r2SCAN meta-GGA run on K₂TlPO₄ in Imm2, #44, +1.5% biaxial strain in the (001) plane, other dimensions held (remark: doubtful) finished: hole effective mass m_h* harmonically averaged over directions = 1.442 mₑ
Stillinger-Weber (force field) run on Cd₆S₅Se in R3m, #160 finished: wavenumber of the lowest-lying optical phonon at the Brillouin zone centre (negative if imaginary) = 42.47 cm^-1
PET-OMAD-S+D3(BJ) (machine-learned potential) run on CBr₄N₂S₃ in Pna2₁, #33 (remark: without LO-TO splitting) finished: highest optical phonon frequency at Γ = 1330 cm^-1
PET-OMat-S (machine-learned potential) run on Rb₂TlAlCl₆ in P4/mmm, #123 finished: wavenumber of the lowest-lying optical phonon at the Brillouin zone centre (negative if imaginary) = -283.5 cm^-1
r2SCAN meta-GGA run on mawsonite Cu₆Fe₂SnS₈, +1.5% biaxial strain in the (001) plane (remark: not the ground state) finished: N(E) within ~0.4 eV of E_F = 0.426 states/eV per atom, spin polarization near the Fermi level = 25.53 %, highest spin magnetic moment among all atomic sites = 3.281 Bohr magnetons, total energy per atom referenced to zero strain = 2.317 meV/atom, avg. in-plane stress (+ = tension) = 1.479 GPa
WC run on LaAgInGa2 in Imm2, on the lattice of LaCuInGa2 finished: N(E) within ~0.2 eV of E_F = 0.302 states/eV per atom
PET-OMAD-S+D3(BJ) (machine-learned potential) run on C3H9ISn in P21/m (remark: without LO-TO splitting) finished: highest optical phonon frequency at Γ = 3072 cm^-1
GGA-PBEsol run on Ag₂AlInO₄ in P2/m, #10 finished: wavenumber of the lowest-lying optical phonon at the Brillouin zone centre (negative if imaginary) = 73.56 cm^-1
r2SCAN meta-GGA run on Zn₂SnPbAs₄ in Ama2, #40, on the lattice of Zn2SnGeAs4 finished: calculated band-gap energy = 0.0 eV
r2SCAN meta-GGA run on cadmium monoxide in F4̄3m, #216 finished: bulk modulus B_0 = 108 GPa; vs observed: CdO (Fm-3m): bulk modulus = 147 GPa (powder, high-pressure X-ray diffraction)
DFT-LDA run on zirconium monosulfide in F4̄3m, #216 finished: E_form = -1.1 eV/atom
GGA-PBEsol run on Fe3C2 in Cmcm finished: N(E) within ~0.2 eV of E_F = 0.642 states/eV per atom, spin polarization near the Fermi level = -54.57 %, Voigt–Reuss–Hill shear modulus = 105.8 GPa, isotropic Young's modulus in the Voigt–Reuss–Hill (VRH) scheme = 284.3 GPa, highest spin magnetic moment among all atomic sites = 1.623 Bohr magnetons, Hill-averaged Poisson ratio = 0.344
r2SCAN meta-GGA run on MgSc₂ZrO in P4/mmm, #123 finished: average volume per atom = 18 Å³/atom
r2SCAN meta-GGA run on SnS in I4/mmm finished: average volume per atom = 27 Å³/atom; vs observed: SnS (Pnma): volume = 24.19 Å³/atom (diffraction)
revTPSS run on Ca₂ZrTiO₆ in P4/mmm, #123 finished: average volume per atom = 13 Å³/atom
r2SCAN meta-GGA run on VTi₅Al₂ in R3̄m, #166 finished: N(E) within ~0.2 eV of E_F = 0.633 states/eV per atom, spin polarization near the Fermi level = -31.82 %, highest spin magnetic moment among all atomic sites = 2.100 Bohr magnetons
vdW-DF-cx run on HfAgZn₂ in Fm3̄m, #225 finished: average volume per atom = 16 Å³/atom
BEEF-vdW run on Ni12SnSi3 in P4/mmm finished: average volume per atom = 11 Å³/atom
rev-vdW-DF2 run on CoAsO₄ in C2/m, #12 finished: E_form = -1.2 eV/atom
GGA-PBEsol run on Ca8Pd in Fm-3m finished: bulk modulus B_0 = 20 GPa
MS0 run on Al₃O in P6₃22, #182 finished: average volume per atom = 13 Å³/atom
rVV10 run on carbon bisulfide in P4₂/mnm, #136, +0.75% biaxial strain in the (001) plane finished: electron effective mass m* = 1.03 mₑ
EAM (force field) run on Co3Ni2 in P4/mmm finished: c44 = 109.5 GPa, Hill-averaged Poisson ratio = 0.325, speed of sound (longitudinal, polycrystalline) = 5.570 km s⁻¹, isotropic aggregate V_S = 2.837 km s⁻¹, Debye characteristic temperature from elastic data = 424.9 K
DFT-LDA run on Ti5Co4Al in P4/mmm (remark: doubtful: it relaxed to a cell whose proportions differ from the given one's by over 8%; without LO-TO splitting) finished: highest optical phonon frequency at Γ = 312 cm^-1